{"compound": "tetragonal Cd4Sb2S", "space_group": "I4/mmm", "system": "at the lattice parameters of Ca4Sb2S", "method": "r2SCAN", "calculated band gap [eV]": 0.00}
{"compound": "orthorhombic SrMgSn2Se4", "space_group": "Cmmm", "system": "+3% biaxial (100) strain at constant perpendicular cell length", "method": "HSE06", "calculated band gap [eV]": 0.00}
{"compound": "monoclinic ZnGa2SnN4", "space_group": "Pm", "method": "SOGGA11", "calculated band gap [eV]": 0.39}
{"compound": "Hf2InTe4", "space_group": "P2/m", "method": "HSE06", "calculated band gap [eV]": 0.00}
{"compound": "Ti2NbMoS8", "space_group": "Pmm2", "system": "-2% uniaxial strain along [100]", "method": "mBEEF", "calculated band gap [eV]": 0.00}
{"compound": "SO2", "space_group": "Aea2", "method": "GW (G0W0 from r²SCAN)", "calculated band gap [eV]": 7.03}
{"compound": "tetragonal HfPd2Cu", "space_group": "I4/mmm", "method": "BEEF-vdW", "calculated band gap [eV]": 0.00}
{"compound": "Mo2N", "space_group": "P-31m", "method": "PBEsol", "calculated band gap [eV]": 0.00, "experiment": "Mo2N (phase not stated): band gap 0 eV (a metal, no gap)"}
{"compound": "trigonal Nb2W2S7Te", "space_group": "P3m1", "method": "GFN1-xTB (tight binding)", "calculated band gap [eV]": 0.00}
{"compound": "trigonal GaBN2", "space_group": "P3m1", "system": "+2% biaxial (0001) strain at constant perpendicular cell length", "method": "QSGW", "calculated band gap [eV]": 5.44}
{"compound": "trigonal Cs3H2F", "space_group": "P-3m1", "method": "GW (G0W0 from PBEsol)", "calculated band gap [eV]": 4.92}
{"compound": "TaNb2Ru8Co", "space_group": "Cm", "system": "-1% biaxial strain in the (001) plane", "method": "r2SCAN", "calculated band gap [eV]": 0.00}
{"compound": "monoclinic La3Au2Si4", "space_group": "C2/m", "method": "LDA", "calculated band gap [eV]": 0.00}
{"compound": "cubic calcium pyrotantalate", "space_group": "Fd-3m", "system": "uniaxially strained by +0.5% along [110]", "method": "DD-RSH-CAM", "calculated band gap [eV]": 4.55}
{"compound": "Co2Ge", "space_group": "Pnma", "system": "spins ferromagnetic", "method": "HSE06", "calculated band gap [eV]": 0.00, "experiment": "Co2Ge (hexagonal, P63/mmc): band gap 0 eV (metallic, no gap)"}
{"compound": "PtCo8", "space_group": "I4/mmm", "method": "LDA", "calculated band gap [eV]": 0.00}
{"compound": "monoclinic lead metastannate", "space_group": "C2/m", "method": "r²SCAN+rVV10", "calculated band gap [eV]": 2.41, "experiment": "PbSnO3 (Fd-3m): band gap 2.8 eV (powder, UV-vis diffuse reflectance)"}
{"compound": "rhombohedral BaCu4P2", "space_group": "R-3m", "system": "-3% biaxial (0001) strain at constant perpendicular cell length", "method": "PBEsol", "calculated band gap [eV]": 0.00}
{"compound": "Nb3Hf2Ta3C8", "space_group": "P2/m", "method": "HSE12s", "calculated band gap [eV]": 0.00}
{"compound": "In5AlGa2PAs7", "space_group": "Pm", "system": "-4.5% biaxial strain in the (100) plane, other dimensions held", "method": "evGW@r²SCAN", "calculated band gap [eV]": 1.22}
{"compound": "cubic aluminum trifluoride", "method": "PBEsol", "calculated band gap [eV]": 7.56, "experiment": "AlF3 (R-3c): band gap 11.0 eV (approximate value)"}
{"compound": "rhombohedral Al6BAs7", "space_group": "R3m", "system": "+0.75% equibiaxial strain in (0001)", "method": "HSE06", "calculated band gap [eV]": 1.07}
{"compound": "cubic RhCu7", "space_group": "Fm-3m", "system": "-1% equibiaxial strain in (001)", "method": "PBEsol", "calculated band gap [eV]": 0.00}
{"compound": "tetragonal NiIrCu6", "space_group": "P4/mmm", "system": "+2% biaxial (001) strain at constant perpendicular cell length", "method": "r2SCAN", "calculated band gap [eV]": 0.00}
{"compound": "tetragonal sodium bismuth disulfide", "space_group": "I41/amd", "method": "HSE06", "calculated band gap [eV]": 1.24, "experiment": "NaBiS2 (alloy, Fm-3m): band gap 1.4 eV (nanostructure, optical absorption)"}
{"compound": "orthorhombic TiNbRu4Co2", "space_group": "Pmm2", "method": "PBEsol", "calculated band gap [eV]": 0.00}
{"compound": "Ta2Mo4C3", "space_group": "C2/m", "system": "-1.6% biaxial strain in the (001) plane", "method": "r2SCAN", "calculated band gap [eV]": 0.00}
{"compound": "rhombohedral Sc4C3P", "space_group": "R-3m", "method": "r2SCAN", "calculated band gap [eV]": 0.00}
{"compound": "rhombohedral Mg2ScNi9", "space_group": "R-3m", "system": "+2% equibiaxial strain in (0001)", "method": "GAM", "calculated band gap [eV]": 0.00}
{"compound": "hexagonal ZnSnSSe", "space_group": "P63mc", "system": "-1% equibiaxial strain in (0001)", "method": "HSE06", "calculated band gap [eV]": 1.25}
{"compound": "cubic rubidium thioarsenate", "space_group": "I-43m", "method": "v2-sregTM", "calculated band gap [eV]": 2.45}
{"compound": "orthorhombic CoNi7B4", "space_group": "Amm2", "system": "uniaxially strained by +2% along [001]", "method": "r2SCAN", "calculated band gap [eV]": 0.00}